According to N12, V₁₀CrMo (space group No. 12) has a V/N of 13.0 Å3/atom.
According to GGA-PBEsol, BeMgGe₂As₄ (space group No. 121) has a V/N of 21.9 Å3/atom.
According to PBE0+SOC, Zn₂TiPbO₆ (space group No. 146) has a V/N of 11.1 Å3/atom.
At the GGA-PBEsol level, LaGaSe₂ (space group No. 4) shows a V/N of 24.0 Å3/atom.
At the DFT-LDA level, ordered Si₀.₅Sn₀.₅ (space group No. 187) (at 0.5 GPa) shows a V/N of 26.3 Å3/atom.
According to HSE, Sr6SiGeO2 (space group Imm2) (at 1.5 GPa) has a V/N of 25.0 Å3/atom.
According to HSE, TaNb4Mo (space group Cmmm) (+2% uniaxial strain along [100]) has a V/N of 17.5 Å3/atom.
According to WC, Sc2GaAlN4 (space group P4/mmm) (at 3 GPa) has a V/N of 10.2 Å3/atom.
At the r²SCAN level, RbLiS (space group No. 187) shows a V/N of 25.1 Å3/atom. Experimentally, RbLiS (P4/nmm) has a volume of 23.67 Å³/atom (diffraction).
At the BEEF-vdW level, Pb₂Si₃ (space group No. 166) shows a V/N of 29.0 Å3/atom.
According to SCAN+rVV10, Zn₂BiSbO₆ (space group No. 148) has a V/N of 13.0 Å3/atom.
At the GGA-PBEsol level, ordered InP₀.₄As₀.₆ (space group No. 8) (at 6 GPa) shows a V/N of 24.9 Å3/atom.
According to PET-OMat-S (machine-learned potential), WVGe₂Si₂ (space group No. 38) has a V/N of 14.2 Å3/atom.
At the HSEsol level, MoRu (space group No. 51) shows a V/N of 14.0 Å3/atom.
According to PET-MAD-S 1.6+D3(BJ) (machine-learned potential), carbon dioxide (CO₂) (space group No. 136) (at 2 GPa) has a V/N of 12.3 Å3/atom. In experiments on CO2 (Pa-3) at ambient pressure, the volume is 14.82 Å³/atom (150 K, diffraction).
At the PET-OMAD-S (machine-learned potential) level, NaGaAsH (space group No. 156) shows a V/N of 18.5 Å3/atom.
According to PBEsol0+SOC, fergusonite lutetium orthoniobate (space group No. 15) (-1% biaxial strain in the (001) plane) has a V/N of 11.4 Å3/atom.
According to MS-B86bl, Ti2P (space group P-62m) has a V/N of 14.8 Å3/atom.
At the PBE0 level, ordered In₀.₈Ga₀.₂As (space group No. 82) shows a V/N of 27.1 Å3/atom.
At the GGA-PBEsol level, ZrCu₂Zn (space group No. 225) shows a V/N of 14.4 Å3/atom. Experiment gives it a volume of 14.75 Å³/atom (diffraction).
At the GGA-PBEsol level, Ga5PAs4 (space group I-4m2) shows a V/N of 22.1 Å3/atom.
According to r²SCAN, MoCo₂ (space group No. 71) (+3% biaxial strain in the (001) plane) has a V/N of 12.8 Å3/atom.
According to r2SCAN+rVV10, TaPd (space group P4/nmm) (-3% biaxial strain in the (001) plane) has a V/N of 16.0 Å3/atom.
According to SOGGA11, Sn2GeSe3 (space group P3m1) (-0.8% biaxial strain in the (11-20) plane) has a V/N of 23.8 Å3/atom.
According to r²SCAN, Rh₂CuPb (space group No. 225) has a V/N of 15.3 Å3/atom.
At the GGA-PBEsol level, MnP-type zirconium monotelluride shows a V/N of 23.7 Å3/atom. Experimentally, ZrTe (Pnma) has a volume of 24.20 Å³/atom (293 K, diffraction).
According to r²SCAN, InGa₂SbAs₂ (space group No. 8) has a V/N of 26.6 Å3/atom.
At the r²SCAN level, Ti₃AlCo₄ (space group No. 229) shows a V/N of 12.8 Å3/atom.
At the r²SCAN level, Na₂ZnSnSTe₃ (space group No. 8) shows a V/N of 32.8 Å3/atom.
According to GGA-PBEsol, AgAuSn (space group No. 107) has a V/N of 19.3 Å3/atom.
At the HSE level, YScO₄ (space group No. 8) (at 9 GPa) shows a V/N of 11.1 Å3/atom.
At the AM05 level, MgLaCuGa₂ (space group No. 119) shows a V/N of 19.9 Å3/atom.